evGW0@r2SCAN gives anti-K2NiF4-type Ca4Bi2O a calculated bandgap energy of 1.98 eV.
rVV10 gives Ti3PtS4Se2Te2 [P1] (on the lattice of Sn3PtS4Se2Te2) (remark: doubtful: a control may not isolate what it is meant to, or may not be quite as described) a calculated bandgap energy of 0.43 eV.
GW (G0W0 from HSE06) gives TiSn3O8 [C222] a calculated bandgap energy of 4.95 eV.
r2SCAN+SOC predicts that LaRu2Si2N [I4/mmm] (+3% uniaxial strain along [110]) has a calculated bandgap energy of 0.00 eV.
DFT-r2SCAN predicts that GeS2 [P2_1/c] has a calculated bandgap energy of 2.67 eV. As measured, GeS2 (amorphous, glass) has an optical gap of 3.2 eV (approximate).
ωB97X gives GaAl2N3 [I4/mmm] (-2.4% biaxial strain in the (001) plane, other dimensions held) a calculated bandgap energy of 9.35 eV. In the lab, GaAl2N3 (alloy, P63mc) shows a band gap of 4.87 eV (film, optical transmittance and reflectance).
rMS-RPBEl predicts that Rb2HgTe [Fm-3m] (on the lattice of K2HgTe) has a calculated bandgap energy of 2.31 eV.
r2SCAN+SOC predicts that Mg4Au2In [R-3m] has a calculated bandgap energy of 0.00 eV.
MS1 gives YInOSe2 [Aem2] (on the lattice of LaInOSe2) a calculated bandgap energy of 1.31 eV.
BEEF-vdW predicts that KDyTe2 [R-3m] has a calculated bandgap energy of 0.00 eV.
HISS gives Er2Ni2Al [Immm] a calculated bandgap energy of 0.00 eV.
DFT-HSE06 gives T′-La2CuO4 [I4/mmm] (-2% biaxial strain in the (001) plane) a calculated bandgap energy of 0.00 eV.
DFT-PBEsol gives Li2CaSi [F-43m] a calculated bandgap energy of 0.27 eV.
HSE06+D3(BJ) predicts that AsP [P-3m1] (at 4 GPa) has a calculated bandgap energy of 0.00 eV. Measurements on AsP (alloy, Cmce) at ambient pressure find a band gap of 0.23 eV (FTIR absorption).
DFT-HSE06 predicts that Mg2ZnCdPt2O8 [Imm2] (+0.5% uniaxial strain along [010]) has a calculated bandgap energy of 2.71 eV.
DFT-r2SCAN gives InGa6As5Sb2 [Imm2] (+1% biaxial strain in the (001) plane) (remark: doubtful: the gap is so narrow that the bands may be crossed or inverted) a calculated bandgap energy of 0.12 eV.
DFT-HSE06 gives PbMg3Zn2Se6 [Cm] a calculated bandgap energy of 2.54 eV.
DFT-HSE06 gives In2SbN [P-4m2] a calculated bandgap energy of 0.00 eV.
DFT-HSE06 predicts that Sc5Ni3 [P4/mmm] has a calculated bandgap energy of 0.00 eV.
DFT-HSE06 predicts that Y3CuZn3Si2 [P-62m] has a calculated bandgap energy of 0.00 eV.
HSE06+D3 gives TiS2Br2 [C2/m] a calculated bandgap energy of 2.01 eV.
HSE06+D3 gives TeAsBr [P3m1] a calculated bandgap energy of 1.51 eV.
r2SCAN+SOC gives Ti3Ru2Au [P4/mmm] a calculated bandgap energy of 0.00 eV.
DFT-PBEsol gives CaPt3B [P4mm] (on the lattice of LaPt3B) a calculated bandgap energy of 0.00 eV.